First-principles data

| Compound | Symmetry | Case | Theory | Remark | Calculated bandgap energy [eV] | measured |
|---|---|---|---|---|---|---|
| ordered CdS0.2Te0.8 | R3m | - | HSE06 hybrid DFT | - | 1.05 | - |
| HfO2 | P42/nmc | -1.5% biaxial strain in the (001) plane, other dimensions held | SCAN | - | 5.31 | unstrained HfO2 (P21/c): band gap = 5.9 eV |
| WS2 (tungsten(IV) sulfide) | - | free-standing 2D crystal, -1% biaxial strain in its plane | DFT (PBEsol) | - | 1.95 | - |
| demicheleite-(I) (bismuth thioiodide) | - | +3% uniaxial strain along [010], other dimensions held | PBE0@PBE | - | 3.03 | unstrained BiSI (Pnma): optical gap = 1.56 eV (light polarised E parallel to c) |
| wurtzite GaSb | P63mc | - | r²SCAN+SOC | - | 0.00 | GaSb (P63mc): band gap = 0.84 eV (nanostructure, monochromated valence EELS onset) |
| Ag5NiSn2 | Pmm2 | +1.6% uniaxial strain along [001] | PW91 | - | 0.00 | - |
| hcp copper | - | started as P-3m1 | DFT (PBE) | - | 0.00 | Cu (Fm-3m): band gap = 0 eV (a metal, no gap) |
| bronze-phase titanium(IV) oxide | - | - | GFN1-xTB (tight binding) | - | 2.09 | band gap = 3.0 eV (TiO2 (B), n-type) |
| InAl2P3 | P3m1 | -3.6% biaxial strain in the (0001) plane, other dimensions held | GW (G0W0@PBE) | - | 1.50 | - |
| ordered Ge2.5Si0.5N4 | Pm | +1% uniaxial strain along [010] | AM05 | - | 2.53 | - |
| In5P4As | Imm2 | - | HSE06@PBE | - | 0.82 | - |
| SiGeO4 | Cmmm | -1.5% biaxial strain in the (001) plane | GLLB-SC | - | 5.62 | - |
| cubic BaTiO3 | Pm-3m | started as Pm-3m | GW (G0W0@LDA) | - | 3.09 | band gap = 3.41 eV (thermal gap from high-temperature equilibrium conductivity (above 600 C), conductivity minimum vs PO2) |
| ordered Ga0.25Al0.75N | Cm | -1% biaxial strain in the (001) plane | HSE06@PBE | - | 4.96 | Ga0.25Al0.75N (alloy, wurtzite, P63mc): band gap = 5.25 eV (film, 300 K, deep-UV photoluminescence) |
| GaSc3O6 | R3 | +0.5% biaxial strain in the (0001) plane | HSE06 hybrid DFT | - | 6.07 | - |
| hexagonal zinc monoselenide | - | - | r2SCAN meta-GGA | - | 1.95 | band gap = 2.8 eV (wurtzite, 0 K, direct) |
| Cd2ZnTe3 | I-4m2 | - | HSE06@PBE | - | 1.61 | - |
| Ba2HfZrO6 | Fm-3m | - | HSE06@PBE | - | 5.20 | - |
| LaBiGa2S6 | P4/mmm | on the lattice of LaYGa2S6 | DFT (PBEsol) | - | 0.00 | - |
| K2TaVO6 | Fm-3m | - | DFT (PBEsol) | - | 0.66 | - |
| ordered PbS0.5Se0.5 | R-3m | - | DFT-LDA | - | 0.33 | PbS0.5Se0.5 (alloy, Fm-3m): band gap = 0.33 eV (300 K) |
| AlAsO4 (aluminum orthoarsenate) | P3121 | - | DFT (PBE) | - | 3.86 | - |
| SbScS2Te | Imm2 | - | HSE06 hybrid DFT | doubtful: the k-points may have missed a band edge, or a crossing of bands | 1.17 | - |
| FePd3 | P4/mmm | on the lattice of FeCo3 | DFT (PBE) | - | 0.00 | unstrained FePd3 (Pm-3m): band gap = 0 eV (a metal, no gap) |